Simulation summary

| Crystal | Space group | measured | Functional | Atomic volume [A^3/atom] |
|---|---|---|---|---|
| Li1 N4 Na3 O12 | R32, #155 | - | r²SCAN | 12.2 |
| Dy4Si3S12 | P21/c | volume = 22.53 Å³/atom (293 K, diffraction) | r²SCAN | 22.9 |
| Cs2MnGaS4 | Fddd | - | r²SCAN+rVV10 | 30.4 |
| Co1 Sn6 Y2 | Cmmm, #65 | - | r²SCAN | 24.1 |
| Ag1 Ca1 Sc1 Te3 | C2/m, #12 | - | r²SCAN+rVV10 | 28.2 |
| K4 Pu3 Se8 Tl1 | R-3m, #166 | - | r²SCAN+rVV10 | 29.9 |
| C2 Hf1 Ta2 | Immm, #71 | - | r²SCAN | 13.7 |
| Tl3InO3 | P21/m | - | r²SCAN+rVV10 | 18.7 |
| TaWZn4 | F-43m | - | r²SCAN | 14.0 |
| Al1 B1 Nb4 | P4/mcc, #124 | - | r²SCAN | 15.6 |
| Nb1 Rb2 Se3 | P-1, #2 | - | r²SCAN+rVV10 | 34.8 |
| Ag1 In3 Sc12 | P4/mmm, #123 | - | r²SCAN | 22.8 |
| C30H30Fe2N6O11 | C2, #5 | - | r²SCAN+rVV10 | 10.0 |
| CsLiAuSb | R3m | - | r²SCAN+rVV10 | 31.2 |
| As4 Au1 Cu3 Sr2 | P-4m2, #115 | - | r²SCAN | 19.4 |
| Al2 Cl8 Cs1 K1 | R-3, #148 | - | r²SCAN+rVV10 | 29.8 |